DFT results

## ferroelectric orthorhombic ZrO2
DFT (PBEsol) results
remark: doubtful
cell volume per atom: 11 A^3/atom
experiment: volume = 11.28 Å³/atom (diffraction)

## SrCaNi5Zn5 (space group Cmm2)
MACE-MPA-0 (machine-learned potential) results
cell volume per atom: 16 A^3/atom

## AuAlPCl (space group R3m, #160)
PBE+D3(BJ) results
cell volume per atom: 19 A^3/atom

## Mg3ZnS4 (space group Pm-3m)
RPBE results
cell volume per atom: 18 A^3/atom

## LaMnSbO6 (space group P-31c, #163)
PBE+U results
cell volume per atom: 14 A^3/atom

## NiB (space group P63/mmc, #194), +3% biaxial strain parallel to (0001)
RPBE results
cell volume per atom: 9 A^3/atom
experiment: unstrained NiB (Cmcm): volume = 8.02 Å³/atom (diffraction)

## ScGa3O6 (space group Cm), +1.6% biaxial strain in the (001) plane
PET-OMat-S (machine-learned potential) results
cell volume per atom: 12 A^3/atom

## LiNiOS (space group R3m, #160), P = 16 GPa
DFT (PBE) results
cell volume per atom: 10 A^3/atom

## Ca3VRhO6 (space group R-3c, #167)
PBE+U results
cell volume per atom: 12 A^3/atom

## Pt3TeSe5 (space group P31m, #157)
PET-MAD-S 1.6 (machine-learned potential) results
remark: doubtful: it relaxed to a cell whose proportions differ from the given one's by over 8%
cell volume per atom: 23 A^3/atom

## InGaN2 (space group R3m, #160)
GFN1-xTB (tight binding) results
cell volume per atom: 15 A^3/atom

## Ba2ScTaO6 (space group Pmm2, #25)
DFT (PBEsol) results
cell volume per atom: 14 A^3/atom

## Cs2TiPCl (space group P-6m2)
DFT (PBEsol) results
cell volume per atom: 36 A^3/atom

## TiO2 (space group Fd-3m, #227)
DFT-LDA results
cell volume per atom: 24 A^3/atom
experiment: TiO2 (P42/mnm): volume = 10.41 Å³/atom (diffraction)

## Mg2TlInH6 (space group P4/mmm)
PET-OMat-S (machine-learned potential) results
cell volume per atom: 13 A^3/atom

## cubic RbZnF3
PET-OMAD-S (machine-learned potential) results
cell volume per atom: 14 A^3/atom
experiment: RbZnF3 (P63/mmc): volume = 14.50 Å³/atom (diffraction)